Computed values

trigonal B₃NP₂ (space group #156) by GFN1-xTB (tight binding) -> calculated smallest direct gap 0.373 eV
rhombohedral ordered Sc₀.₅Al₀.₅N (space group #166) by GGA-PBEsol (remark: without LO-TO splitting) -> maximum zone-center phonon frequency (no LO-TO splitting) 681 cm^-1
InGaPAs (space group P-4m2), +1.5% biaxial strain in the (001) plane by PBE0@PBE -> calculated bandgap energy 1.7 eV
β-lithium arsenate, +1.2% uniaxial strain along [001] by HSE06@PBE -> calculated bandgap energy 6.1 eV
orthorhombic Pb₂SbNbO₆ (space group #25) by HSE -> calculated smallest direct gap 1.890 eV
trigonal selenium (space group #152), -1% uniaxial strain along [11-20] by r²SCAN+D3(BJ) -> c-axis lattice parameter 5.028 Å, mass per unit volume 4.877 g/cm^3, average distance from each atom to its closest neighbor 2.384 Å, minimum distance from Se to its nearest neighbors 2.384 Å, maximum first-shell Se–neighbour separation r_max 2.385 Å, average transverse strain 0.287 %; vs observed: unstrained Se (grey, P3121): density = 4810 kg/m³; unstrained Se (metallic, hexagonal A8, P3121): a = 4.364, c = 4.959 Å (298 K)
trigonal TaTiMoP₃ (space group #156) by GGA-PBE (remark: doubtful: it includes the strain energy of another functional's geometry) -> E_form -0.9 eV atom⁻¹
monoclinic Mn₃Ni₃Sn₂ (space group #6), +2.4% uniaxial strain along [100], other dimensions held by r²SCAN -> net magnetic moment μ 0.6 μ_B/atom; vs observed: unstrained Ni1.5Mn1.5Sn (alloy, Fm-3m): saturation moment per atom = 1 μB (3 K, SQUID M(H) extrapolated from 7 T to zero field)
monoclinic WAl₃N₄ (space group #10) by GGA-PBE -> density of states N(E) averaged over approximately E_F ± 0.2 eV 0.266 states/eV per atom
hexagonal MoSSe (space group #187), at 2 GPa by GFN1-xTB (tight binding) (remark: doubtful: it relaxed to a cell whose proportions differ from the given one's by over 8%) -> atomic volume 18 A^3/atom
Ba2BiTaO6 (space group P4/mmm) by GGA-PBE -> density of states N(E) averaged over approximately E_F ± 0.2 eV 0.091 states/eV per atom
trigonal WNbSe₂Te₂ (space group #156) by r²SCAN+D3(BJ) -> atomic volume 24 A^3/atom
Na4HgP2 (space group R-3m) by GGA-PBEsol (remark: doubtful) -> static dielectric constant κ 10
Al5BN6 (space group R3), +1% biaxial strain in the (0001) plane, other dimensions held by GGA-PBEsol -> average distance from each atom to its closest neighbor 1.771 Å, minimum distance from Al to its nearest neighbors 1.840 Å, maximum first-shell Al–neighbour separation r_max 1.958 Å
GaAl2PAs2 (space group Cm), -2.25% biaxial strain in the (001) plane by GGA-PBEsol -> atomic volume 21 A^3/atom
rhombohedral InGaAl₂O₆ (space group #146) by HSE06@PBE -> calculated bandgap energy 4.6 eV
monoclinic ordered Rb₀.₄K₀.₆Cl (space group #12), +1.2% biaxial strain in the (010) plane by GGA-PBEsol (remark: doubtful) -> directionally averaged hole effective mass (harmonic mean) 1.367 m_0
Ir2Pt2AlAs (space group P4mm) by GGA-PBE -> density of states N(E) averaged over approximately E_F ± 0.2 eV 0.688 states/eV per atom
tetragonal bismuth sodium titanate (NaBiTi₂O₆) (space group #99), at 4 GPa by GLLB-SC -> calculated smallest direct gap 4.498 eV; vs observed: Na0.5Bi0.5TiO3 (alloy, R3c) at ambient pressure: optical gap = 3.03 eV (ceramic, direct-gap Tauc plot, UV-visible Tauc plot)
tetragonal BaMg₄ (space group #139) by PET-OMat-S (machine-learned potential) -> atomic volume 32 A^3/atom
VReS2Se2 (space group P-6m2) by rev-vdW-DF2 -> density of states N(E) averaged over approximately E_F ± 0.2 eV 0.699 states/eV per atom, DOS spin polarization near E_F -21.76 %, maximum local spin moment 0.715 μB
rhombohedral Zr₃Ta₂Nb₂N₇ (space group #160) by GGA-PBE -> mass per unit volume 9.618 g/cm^3, average distance from each atom to its closest neighbor 2.229 Å, lattice parameter along the a axis 3.184 Å, c-axis lattice parameter 54.25 Å, mean bond length between the Zr site and its 6 nearest neighbours 2.278 Å
tetragonal Pb₂HfNbO₆ (space group #123) by MACE-MPA-0 (machine-learned potential) -> atomic volume 14 A^3/atom
orthorhombic PbSi₃CGe₃ (space group #25), on the lattice of SnSi3CGe3 by GGA-PBEsol -> density of states N(E) averaged over approximately E_F ± 0.2 eV 0.247 states/eV per atom
cubic ordered Cs₀.₂₅K₀.₇₅Cl (space group #221), +1.6% biaxial strain in the (001) plane by r²SCAN -> total energy per atom referenced to zero strain 0.997 meV per atom, average in-plane stress (tensile positive) 0.665 GPa
antiperovskite La₃AlN (space group #221) by GGA-PBEsol -> minimum optical phonon frequency ω_min at the Γ point (imaginary modes negative) 75.52 cm^-1
SiC (space group P63/mmc) by GGA-PBEsol (remark: doubtful: it includes the strain energy of another functional's geometry) -> total-energy difference E − E_R3m 709.9 meV per atom
tetragonal CaIr₂As₂ (space group #139), on the lattice of CaCo2As2 by GGA-PBEsol -> density of states N(E) averaged over approximately E_F ± 0.2 eV 0.391 states/eV per atom
BTaO4 (space group I41/amd) by r²SCAN -> G_H 171.6 GPa, Hill Young's modulus E_H 432.1 GPa, C11 599.9 GPa, C12 42.94 GPa, C13 195.0 GPa
hexagonal Mo₃TaS₈ (space group #187) by PBE+D3(BJ) -> atomic volume 18 A^3/atom
hexagonal AuCo₂Sn (space group #187) by PW91 -> net magnetic moment μ 0.6 μ_B/atom
monoclinic Cd₆ZnSTe₆ (space group #8) by PET-OMat-S+D3(BJ) (machine-learned potential) -> G_H 13.76 GPa, Hill Young's modulus E_H 37.25 GPa